Simulation summary

HSE06 hybrid DFT predicts that Zr3CN2 (P-3m1) has a calculated energy gap of 0.00 eV.
HSE06 hybrid DFT gives scheelite-type ScVO4 (I41/a) (+2% biaxial strain in the (110) plane, other dimensions held) a calculated energy gap of 3.89 eV. In the lab, unstrained ScVO4 (I41/amd) shows an optical gap of 3.49 eV (77 K, lowest band of the luminescence excitation spectrum).
HSE06 hybrid DFT gives SrPdAs (Cmcm, No. 63) a calculated energy gap of 0.00 eV.
DFT (PBEsol) gives Pt5InAl4 (P4/mmm) (on the lattice of Rh5InAl4) a calculated energy gap of 0.00 eV.